Simulation summary

GLLB-SC predicts that NaAgCdGeSe$_4$ (space group #82) (-0.5% [100] uniaxial strain) has a computed smallest direct gap of 1.950 eV.

optB88-vdW predicts that TiMnRhSi (space group #216) has a computed smallest direct gap of 0.443 eV.

SCAN+rVV10 predicts that Cs$_2$SiGeH$_6$ (space group #6) (same cell size and shape as Rb$_2$SiGeH$_6$) has a computed smallest direct gap of 2.249 eV.

evGW0@r2SCAN predicts that CaTi2O4-type magnesium aluminate (+1% [001] uniaxial strain) has a computed smallest direct gap of 8.547 eV.

hybrid DFT (HSE06) predicts that CsRbMg$_2$As$_2$ (space group #99) has a computed smallest direct gap of 1.863 eV.

hybrid DFT (HSE06) predicts that RbPtO$_6$Cl (space group #149) (+1% [0001] uniaxial strain) has a computed smallest direct gap of 3.427 eV.

DD-r2SCANH gives ScSbO$_3$ (space group #12) a computed smallest direct gap of 4.773 eV.

DSH gives barium orthostannate (Ba$_2$SnO$_4$) (space group #11) (P = 4 GPa) a computed smallest direct gap of 6.213 eV.

BEEF-vdW predicts that NbCoSi (space group #216) has a computed smallest direct gap of 1.175 eV.

GW (G0W0@r2SCAN) gives ZnCdO2 (space group I-42d) (at 12 GPa) a computed smallest direct gap of 1.215 eV.

In experiments on unstrained ZnO (wurtzite, P63mc), the band gap is 3.37 eV (bulk). DD-PBE0 gives zincite (zinc oxide) (-3% biaxial strain in (10-10), no Poisson relaxation) a computed smallest direct gap of 3.112 eV.

r2SCAN+rVV10 gives AlB$_2$N$_3$ (space group #8) (P = 8 GPa) a computed smallest direct gap of 3.832 eV.

hybrid DFT (HSE06) gives ZnAlAsS (space group #160) a computed smallest direct gap of 2.282 eV.

Experiment gives In0.5Ga0.5N (alloy, wurtzite, P63mc) a band gap of 1.75 eV (film, 295 K, optical absorption). HSE12s predicts that InGaN$_2$ (space group #166) (P = 6 GPa) has a computed smallest direct gap of 2.210 eV.

rMGGAC gives tungsten thiotetrachloride (WSCl$_4$) (space group #2) a computed smallest direct gap of 2.252 eV.

TASK gives Al$_4$PAsSb$_2$ (space group #38) a computed smallest direct gap of 1.634 eV.